| crystal | symmetry | system | method | result | lab value |
|---|---|---|---|---|---|
| tetragonal InAlSb$_{2}$ | #115 | (001) in-plane biaxial strain of -0.8% | DFT (r2SCAN) | lowest optical-branch frequency at the BZ center (negative for an imaginary mode) 38.68 cm^-1 | - |
| Cr3Si-type Mo$_{3}$Sn | - | - | DFT (r2SCAN) | maximum zone-centre phonon frequency ω$_{max}$ of the modelled cell 243.2 cm^-1; VRH Poisson's ratio 0.292; v$_{L}$ (polycrystal) 6.104 km/s; aggregate shear-wave velocity V$_{S}$ 3.309 km/s; Debye temperature Θ$_{D}$ from the average sound velocity 431.1 K | - |
| tetragonal TiWSi | #129 | with the lattice vectors of TiVSi | HISS | mean density of states in a window of roughly ±0.2 eV centred on E$_{F}$ 0.401 states/eV per atom | - |
| cubic SrSiO$_{3}$ | #221 | - | DFT (r2SCAN) | mean atomic volume 9.8 A^3/atom | SrSiO3 (C2/c): volume = 14.87 Å³/atom (293 K, diffraction) |
| monoclinic Zr$_{2}$SnS$_{6}$ | #12 | - | r²SCAN+rVV10+SOC | mean atomic volume 23.1 A^3/atom | - |
| hexagonal YHBrI | #186 | - | rVV10 | hole effective mass m$_{h}$* harmonically averaged over directions 0.928 m₀; polycrystalline shear modulus in the Voigt-Reuss-Hill approximation 17.05 GPa; Young's modulus E in the Hill approximation 43.03 GPa; single-crystal elastic constant C11 88.53 GPa; single-crystal elastic constant C12 23.91 GPa | - |
| tetragonal PdNiGe | #129 | (110) in-plane biaxial strain of +0.75% | DFT (PBEsol) | mean density of states in a window of roughly ±0.2 eV centred on E$_{F}$ 0.174 states/eV per atom; total energy per atom referenced to zero strain 1.564 meV atom⁻¹; average in-plane normal stress (+ tensile, − compressive) 2.455 GPa | - |
| monoclinic Na$_{2}$K$_{3}$Br$_{5}$ | #12 | - | GAM | formation enthalpy -1.68 eV atom⁻¹ | - |